{"compound": "ScAgS2", "space_group": "P-421m", "method": "r2SCAN+rVV10", "volume per atom [Å³ per atom]": 19.1}
{"compound": "TlLi3Cl6", "space_group": "P-31c", "method": "r2SCAN+rVV10", "volume per atom [Å³ per atom]": 21.1}
{"compound": "LiSiBO4", "space_group": "I-4", "measured": "volume 9.29 Å³/atom (diffraction)", "method": "DFT (r2SCAN)", "volume per atom [Å³ per atom]": 9.4}
{"compound": "Pd2TiLi", "space_group": "P4/mmm", "method": "DFT (r2SCAN)", "volume per atom [Å³ per atom]": 14.5}
{"compound": "LiC5O4N2H3·H2O", "space_group": "P1", "measured": "volume 9.52 Å³/atom (110 K, diffraction)", "method": "HSE06+D3", "volume per atom [Å³ per atom]": 9.5}
{"compound": "Lu4ReTe2", "space_group": "R-3m", "method": "r2SCAN+rVV10", "volume per atom [Å³ per atom]": 26.0}
{"compound": "Ni2Ba2S", "space_group": "P63/mmc", "method": "DFT (r2SCAN)", "volume per atom [Å³ per atom]": 25.9}
{"compound": "BaLi2Br4", "space_group": "I-42m", "method": "r2SCAN+rVV10", "volume per atom [Å³ per atom]": 28.3}